[DFT-r2SCAN] Pt4Zn3Ga (I4/mmm), (100) surface, 4.0 Å film (remark: doubtful): density of states within about 0.2 eV of the Fermi level = 0.421 states/eV per atom
[DFT-PBEsol] barium iridium oxide Ba8IrO2 (P-1, triclinic): density of states within about 0.4 eV of the Fermi level = 0.900 states/eV per atom
[DFT-HSE06] CsCl-type TlLi, (110) surface, 12.1 Å film (remark: doubtful): density of states within about 0.2 eV of the Fermi level = 0.321 states/eV per atom
[rev-vdW-DF2] Al5Ga3N7As (Cm, monoclinic), neutral N vacancy (site 1 of 7), 32-atom cell, from the pure elements (remark: doubtful: it includes the strain energy of another functional's geometry): formation energy = 5.2 eV
[rev-vdW-DF2] mercury selenide (Pnma, orthorhombic): bulk modulus = 20 GPa [observed: HgSe (zincblende, F-43m): bulk modulus = 50 GPa]
[DFT-PBEsol] palladium telluride PdTe5 (P2/m, monoclinic), (100) surface, 20.3 Å film: work function = 4.7 eV
[HISS] AcSCl (F-43m, cubic), (110) surface, 17.2 Å film: ionization potential = 5.9 eV
[DFT-PBEsol] Nb-Pd compound NbPd2 (Immm, orthorhombic), (010) surface, 7.8 Å film: work function = 4.5 eV
[r2SCAN-L] V6MoFe (P4/mmm), neutral Mo vacancy, 32-atom cell: density of states within about 0.4 eV of the Fermi level = 1.159 states/eV per atom
[DFT-PBEsol] copper iodide Cu2I3 (Cc, monoclinic): volume = 29 Å³/atom
[DFT-r2SCAN] GdP5 (P21/m), (001) surface, 15.5 Å film (remark: doubtful: the cells may differ in a second way, such as a distortion that only some of them made, so their differences needn't come from the stated change): calculated band gap = 0.2 eV
[MACE-MPA-0 (machine-learned potential)] Y-Pt-Ni compound Y3Pt2Ni (P2_1/m, monoclinic): formation energy = -1.0 eV/atom
[PET-OMat-S (machine-learned potential)] Al2InPAs2 (P3m1, trigonal), neutral Al vacancy (site 3 of 4), 48-atom cell, from the pure elements: formation energy = 4.2 eV
[DFT-HSE06] Ag-Zn-Ga compound AgZn7Ga4 (P-3m1, trigonal), neutral Zn vacancy (site 2 of 4), 48-atom cell: density of states within about 0.4 eV of the Fermi level = 0.292 states/eV per atom
[DFT-HSE06] Ni-Pt-Bi compound NiPtBi2 (P-3m1, trigonal), (11-20) surface, 10.7 Å film: calculated band gap = 0.0 eV
[DFT-PBEsol] Sr-Ca-Au compound Sr2Ca2Au (C2/m, monoclinic), Ba-on-Sr substitution, 1 in 12 (remark: doubtful: the cells may differ in a second way, such as a distortion that only some of them made, so their differences needn't come from the stated change): substitution energy = 0.1 eV
[DFT-PBEsol] Hf4Cr2CN5 (P-3m1), neutral C interstitial, 48-atom cell: density of states within about 0.4 eV of the Fermi level = 0.338 states/eV per atom, spin polarisation near the Fermi level = -6.29 %, largest spin moment on one atom = 2.095 μB
[EV93] Zn4BeS3Te2 (R3m, rhombohedral): electron effective mass = 0.22 m_e
[DFT-HSE06] strontium orthostannate (Cmce, orthorhombic), Bi-on-Sr substitution, 1 in 8: calculated widest gap near the Fermi level = 3.812 eV, calculated gap between filled and empty levels = 0.000 eV [observed: undoped Sr2SnO4 (Cmce): optical gap = 4.6 eV (roughly, at an unstated temperature, by optical absorption)]
[DFT-PBEsol] copper silicide Cu7Si (Fm-3m, cubic), Ge-on-Si substitution, 1 in 4: substitution energy = 0.4 eV
[DFT-PBEsol] yttrium nickel germanide YNi6Ge6 (P6/mmm, hexagonal), (10-11) surface, 3.8 Å film: density of states within about 0.2 eV of the Fermi level = 0.666 states/eV per atom
[DFT-PBEsol] Sn3Si3CGe5 (Cm, monoclinic), neutral Ge vacancy (site 2 of 5), 36-atom cell, from the pure elements: formation energy = 2.9 eV
[DFT-HSE06] Nb4Ir5Zn (P4/mmm), (101) surface, 8.5 Å film (remark: doubtful: it includes the strain energy of another functional's geometry): surface energy = 2.9 J/m2
[HSE06+D3] Pt2Hf2S3Se5 (Cm, monoclinic), freestanding sheet, 2 layers: cleavage energy = 0.3 J/m2
[OFR2] La-Cu-Al compound La3Cu3Al (P2_1/m, monoclinic), neutral La vacancy (15-fold site), 28-atom cell, from the pure elements (remark: doubtful: it includes the strain energy of another functional's geometry): formation energy = 2.2 eV
[TASK] H3OBr (R3m, rhombohedral): electron effective mass = 0.45 m_e
[DFT-r2SCAN] rubidium sodium rhenium oxide RbNa2ReO4 (I-4, tetragonal) (remark: doubtful): electron effective mass = 3.47 m_e
[HISS] beryllium zinc telluride BeZnTe2 (Cm, monoclinic), (010) surface, 10.3 Å film: electron affinity = 3.2 eV
[DFT-PBEsol] Pd-Al compound Pd6Al5 (C2/m, monoclinic), Cu-on-Pd substitution (13-fold site), 1 in 18: substitution energy = 1.2 eV
[DFT-HSE06] Rh-Co compound RhCo (I4_1/amd, tetragonal), (100) surface, 7.2 Å film (remark: doubtful): work function = 4.4 eV
[DFT-PBEsol] Au4Sr2Ge3Sb (C222, orthorhombic), La-on-Sr substitution, 1 in 6: substitution energy = -0.5 eV
[DFT-PBEsol] hafnium tantalum carbide Hf5Ta2C7 (C2/m, monoclinic), N-on-C substitution (site 4 of 4), 1 in 21: density of states within about 0.4 eV of the Fermi level = 0.231 states/eV per atom